Simulation summary

- Bi₃SbO₂S₄ [Cm], under 1.5 GPa: DFT-PBEsol average volume per atom 21 Å³/atom
- thallium chromium fluoride TlCrF₆ [R3̄]: r²SCAN+rVV10 average volume per atom 13 Å³/atom
- rock-salt InP [Fm-3m]: MACE-MPA-0 (machine-learned potential) average volume per atom 21 Å³/atom; vs lab value: InP (F-43m): volume = 25.41 Å³/atom (diffraction)
- Fe-Sn-Pb compound FeSnPb [Ima2]: MACE-MPA-0 (machine-learned potential) average volume per atom 21 Å³/atom
- Mn3FeB3C [Pm], +0.8% biaxial strain in the (001) plane: PET-OMat-S (machine-learned potential) average volume per atom 8 Å³/atom
- carbon dioxide [P4₂/mnm], initial space group P42/mnm: rVV10 (remark: doubtful: two programs disagree under rVV10) average volume per atom 14 Å³/atom; vs lab value: CO2 (Pa-3): volume = 14.82 Å³/atom (150 K, diffraction)
- In₃Ga₃PAs₅ [R3], uniaxial strain ∥ [0001]: -1%: vdW-DF2 average volume per atom 28 Å³/atom
- Fe-Pd-Au compound FePd₆Au [P4/mmm]: EAM (force field) average volume per atom 15 Å³/atom
- ditantalum silicide [I4/mcm], uniaxial strain ∥ [100]: +1.6%: DFT-PBEsol average volume per atom 16 Å³/atom
- Ga₄SeS₃ [Cm]: rev-vdW-DF2 average volume per atom 23 Å³/atom
- Cu-In-Sn compound CuInSn [F4̄3m]: DFT (r2SCAN) average volume per atom 21 Å³/atom
- Ni-Ag compound Ni₄Ag₃ [I4/mmm]: DFT-PBEsol average volume per atom 13 Å³/atom
- ReTe₂Cl₁₂ [P1̄]: rev-vdW-DF2 average volume per atom 27 Å³/atom; vs lab value: ReTe2Cl12 (R-3): volume = 28.20 Å³/atom (diffraction)
- MoW₃S₇Se [P3m1]: rev-vdW-DF2 average volume per atom 18 Å³/atom
- ZrSnS2Se2 [P3m1], -2.4% biaxial strain in the (0001) plane: PET-MAD-S 1.6+D3(BJ) (machine-learned potential) average volume per atom 24 Å³/atom
- PdSi4 [Ccce]: MACE-MPA-0 (machine-learned potential) (remark: doubtful: it relaxed to a cell whose proportions differ from the given one's by over 8%) average volume per atom 15 Å³/atom
- C₂₀H₂₀F₆O₄PS₁₂ [P1̄]: r²SCAN+D4 average volume per atom 12 Å³/atom; vs lab value: volume = 12.20 Å³/atom (293 K, diffraction)
- copper zinc titanium telluride Cu₂ZnTiTe₄ [Aem2]: DFT (r2SCAN) average volume per atom 28 Å³/atom
- MgZrPdHg [F-43m]: MS-B86bl average volume per atom 19 Å³/atom
- rubidium magnesium antimonide RbMg₄Sb₃ [P4/mmm], uniaxial strain ∥ [001]: -1%: DFT (r2SCAN) average volume per atom 31 Å³/atom
- Ba-La-Au compound Ba₂LaAu [Pmmn]: PET-OMat-S (machine-learned potential) average volume per atom 45 Å³/atom
- B2CSe [I-42d]: DFT (r2SCAN) average volume per atom 10 Å³/atom
- Ru-Ni-Cu-Al compound Ru₂NiCuAl₂ [P4mm], under 5 GPa: WC average volume per atom 12 Å³/atom
- Zr-Pd-Mn-Al compound Zr₂PdMn₃Al₂ [P3m1], -1.6% equibiaxial strain in (101̄0): DFT (r2SCAN) (remark: doubtful) average volume per atom 17 Å³/atom